Computed values

Formula & Symmetry & experiment & Method & Result \\
\hline
orthorhombic F2 Mg1 & Pbcn, orthorhombic & F2 Mg1 (P42/mnm): band gap 12.4 eV (reflectance) & GW (G0W0@r2SCAN) & computed E$_{g}$ (direct) 12.79 eV; VBM quasiparticle weight Z 0.84; quasi-particle pole strength at the conduction band bottom 0.90 \\
orthorhombic O4 S1 Zn1 & Cmcm, orthorhombic & - & r2SCAN & 3d-projected electron count per Zn site in the occupied bands 10; occupied Zn 3d band center relative to the valence band maximum -4.26 eV; 3p-projected electron count per S site in the occupied bands 1.2; occupied S 3p band center relative to the valence band maximum -6.60 eV; 2p-projected electron count per O site in the occupied bands 5.0; occupied O 2p band center relative to the valence band maximum -3.42 eV \\
rhombohedral Au3 Ga1 Sc4 & R$\bar{3}$m, rhombohedral & - & r2SCAN & Fermi-level DOS projected onto Sc 3d orbitals (per eV per Sc atom) 0.81; Fermi-level DOS projected onto Au 5d orbitals (per eV per Au atom) 0.097; Fermi-level DOS projected onto Ga 4s orbitals (per eV per Ga atom) 0.029; Fermi-level DOS projected onto Ga 4p orbitals (per eV per Ga atom) 0.31 \\
Y4SnGeN & Cmcm & - & r2SCAN & DOS at the Fermi level 0.69 per eV per atom \\